Calculations on monoclinic ordered Ge<sub>0.5</sub>Si<sub>0.5</sub>O<sub>2</sub> in P2<sub>1</sub>/c (+0.5% uniaxial strain along [010]) with PET-OMAD-S (machine-learned potential) yield a V/N of 8.6 Å³ per atom. Calculations on tetragonal CdPbPt in P-42m with SevenNet-l3i5 (machine-learned potential) yield a V/N of 24.7 Å³ per atom. With PET-OMat-S (machine-learned potential), we obtain for tetragonal C<sub>2</sub>Re<sub>5</sub>ScSn<sub>2</sub> in I4/mmm a V/N of 14.8 Å³ per atom. With DFT-PBEsol, we obtain for Ga3AlO6 in Cm (-0.5% biaxial strain in the (001) plane) a V/N of 10.2 Å³ per atom. With PBE+D3(BJ), we obtain for beta-quartz O<sub>2</sub>Si (at 5 GPa) a V/N of 13.3 Å³ per atom. As measured, O2Si (P6222) at ambient pressure has a volume of 13.23 Å³/atom (diffraction). Calculations on monoclinic As<sub>3</sub>CoKO<sub>9</sub> in Cc with PBE+U yield a V/N of 15.8 Å³ per atom. With DFT-PBEsol, we obtain for monoclinic F<sub>3</sub>Li<sub>2</sub>Na in P2/m (+1% biaxial strain in the (010) plane) a V/N of 9.8 Å³ per atom. With DFT-PBE, we obtain for orthorhombic Co<sub>3</sub>Fe<sub>4</sub>Mn in Cmm2 a V/N of 11.4 Å³ per atom. With GFN1-xTB (tight binding), we obtain for orthorhombic AlB<sub>3</sub>N<sub>3</sub>P in Imm2 a V/N of 11.1 Å³ per atom. Calculations on rhombohedral Br<sub>7</sub>Ga<sub>4</sub> in R-3m with DFT-r2SCAN yield a V/N of 32.0 Å³ per atom. With MACE-MPA-0 (machine-learned potential), we obtain for AgMn4O8 in R-3m (+2.4% uniaxial strain along [11-20]) a V/N of 13.7 Å³ per atom. With PET-OMAD-S (machine-learned potential), we obtain for tetragonal Ba<sub>2</sub>O<sub>6</sub>SnTi in P4/mmm (+3% biaxial strain in the (001) plane) a V/N of 13.9 Å³ per atom. With DFT-PBEsol, we obtain for trigonal MgSi<sub>2</sub> in P-3m1 a V/N of 19.0 Å³ per atom. Calculations on Sr3SiSe in P3m1 (at 2 GPa) with DFT-PBE yield a V/N of 32.4 Å³ per atom. Calculations on SnSi2 in I-4m2 (+1.6% biaxial strain in the (110) plane) with DFT-r2SCAN yield a V/N of 25.1 Å³ per atom. Calculations on trigonal C<sub>2</sub>NbSi in P3m1 (-2% uniaxial strain along [11-20]) with PET-OMAD-S (machine-learned potential) yield a V/N of 12.0 Å³ per atom. Calculations on monoclinic GaInSe<sub>3</sub> in Cm with PET-MAD-S 1.6 (machine-learned potential) (remark: doubtful: it relaxed to a cell whose proportions differ from the given one's by over 8%) yield a V/N of 25.6 Å³ per atom. With DFT-PBE, we obtain for triclinic Al<sub>5</sub>As<sub>4</sub>GaSb<sub>2</sub> in P1 (-1% biaxial strain in the (100) plane) a V/N of 25.3 Å³ per atom. With PET-OMat-S (machine-learned potential), we obtain for trigonal Al<sub>2</sub>CNZr<sub>4</sub> in P-31m a V/N of 17.0 Å³ per atom. With DFT-PBE, we obtain for CsRbMg2Cl6 in P-6m2 (-3% biaxial strain in the (0001) plane) a V/N of 27.5 Å³ per atom. With PET-OMAD-S (machine-learned potential), we obtain for tetragonal BiGeInTe<sub>4</sub> in I-4m2 a V/N of 30.7 Å³ per atom. Calculations on BaSrTiHfO6 in I-4 (+1% biaxial strain in the (110) plane) with PET-MAD-S 1.6 (machine-learned potential) yield a V/N of 13.4 Å³ per atom. Calculations on rhombohedral ordered ZnS<sub>0.4</sub>Te<sub>0.6</sub> in R3m (-2.25% uniaxial strain along [1-100]) with DFT-PBEsol yield a V/N of 24.1 Å³ per atom. Calculations on γ-AgI with DFT-r2SCAN yield a V/N of 35.4 Å³ per atom. In experiments on it, the volume is 34.31 Å³/atom (diffraction). Calculations on InGaSSe in P-6m2 with PBE+D3 yield a V/N of 25.8 Å³ per atom. Calculations on monoclinic Ga<sub>2</sub>InN<sub>3</sub> in Cm (-1% uniaxial strain along [010]) with PET-MAD-S 1.6 (machine-learned potential) yield a V/N of 12.6 Å³ per atom. With DFT-PBE, we obtain for cubic perovskite O<sub>3</sub>PbTi a V/N of 12.5 Å³ per atom. In the lab, O3PbTi (P4mm) shows a volume of 12.66 Å³/atom (90 K, diffraction). Calculations on TaMoCo6 in P-6m2 (-0.75% biaxial strain in the (0001) plane) with EAM (force field) yield a V/N of 12.0 Å³ per atom. With DFT-PBEsol, we obtain for Lu2AsPO8 in I-4m2 a V/N of 11.8 Å³ per atom. Calculations on hexagonal In in P6/mmm with DFT (LDA) yield a V/N of 25.6 Å³ per atom. In experiments on In (I4/mmm), the volume is 26.02 Å³/atom (diffraction). Calculations on monoclinic B<sub>2</sub>InN<sub>3</sub> in C2/m with DFT-PBEsol yield a V/N of 11.6 Å³ per atom. With MACE-MPA-0 (machine-learned potential), we obtain for tetragonal HfO<sub>5</sub>W in I4mm (at 8 GPa) a V/N of 18.3 Å³ per atom.